First-principles data

- SnSi2O6 in C222: DFT (r2SCAN) V/N 16 Å³/atom
- C4H12Cl6O4Ta2 in P-1: rVV10 V/N 13 Å³/atom
- Sr2CaPBi in P4/mmm, tetragonal, at 6 gigapascals: DFT-LDA V/N 30 Å³/atom
- ordered Sn0.4Ge0.6Se in Immm, orthorhombic, (001)-plane biaxial strain: -3%: DFT (r2SCAN) V/N 23 Å³/atom
- C7H6N4Te3 in P-1: PET-MAD-S 1.6+D3(BJ) (machine-learned potential) V/N 15 Å³/atom
- Pb3HfMn2O9 in P-3m1, trigonal: DFT (r2SCAN) V/N 12 Å³/atom
- PuRhAl in P-62m, hexagonal: DFT (PBEsol) (remark: not the ground state) V/N 18 Å³/atom
- Al4N2AsSb in P3m1, trigonal: DFT-LDA V/N 16 Å³/atom
- Ni3Ag5 in Cmmm, orthorhombic, ferromagnetically ordered: DFT (PBEsol) V/N 14 Å³/atom
- RbLaV2O6 in Fm-3m: DFT (PBEsol) V/N 11 Å³/atom
- ordered CoGa0.75Al0.25 in R-3m, rhombohedral, at 3 gigapascals: PET-MAD-S 1.6 (machine-learned potential) V/N 11 Å³/atom
- NbO2 in I41/amd, tetragonal: DFT (r2SCAN) V/N 12 Å³/atom [measured: NbO2 (I41/a): volume 11.71 Å³/atom (diffraction)]
- ordered Ge1.5Si1.5C2 in R3m, rhombohedral, at 4 gigapascals: rev-vdW-DF2 V/N 13 Å³/atom
- Zr2W3Ni in C2, monoclinic, at 8 gigapascals: DFT (PBEsol) V/N 16 Å³/atom
- ordered In0.875Ga0.125Se0.5S0.5 in P3m1, trigonal, -1.5% [0001] uniaxial strain: r2SCAN+D3(BJ) V/N 27 Å³/atom
- Sn8S4SeTe3 in C2/m, +1% uniaxial strain along [001]: DFT (PBEsol) V/N 27 Å³/atom
- cubic Mn3Ga in Fm-3m, cubic, (111)-plane biaxial strain: +1%: DFT (r2SCAN) (remark: doubtful) V/N 15 Å³/atom
- P in R-3m, rhombohedral, -1.2% [0001] uniaxial strain: PET-OMAD-S+D3(BJ) (machine-learned potential) V/N 19 Å³/atom [measured: unstrained P (Cmce): volume 19.03 Å³/atom (293 K, diffraction)]
- Fe7Sn in I4/mmm: PET-OMat-S (machine-learned potential) V/N 13 Å³/atom
- Co4PtMn3 in R3m, rhombohedral: MACE-MPA-0 (machine-learned potential) V/N 12 Å³/atom
- Au3PS4 in P-43m: PET-OMAD-S (machine-learned potential) V/N 20 Å³/atom
- Mn8Ge in I4/mmm, tetragonal: BEEF-vdW V/N 11 Å³/atom
- Pd in Im-3m, cubic: DFT (PBEsol) V/N 15 Å³/atom [measured: Pd (Fm-3m): volume 14.75 Å³/atom (diffraction)]
- Cu2TiTe3 in P21/m, monoclinic: HSE06+D3(BJ) V/N 22 Å³/atom [measured: Cu2TiTe3 (C2/m): volume 23.34 Å³/atom (diffraction)]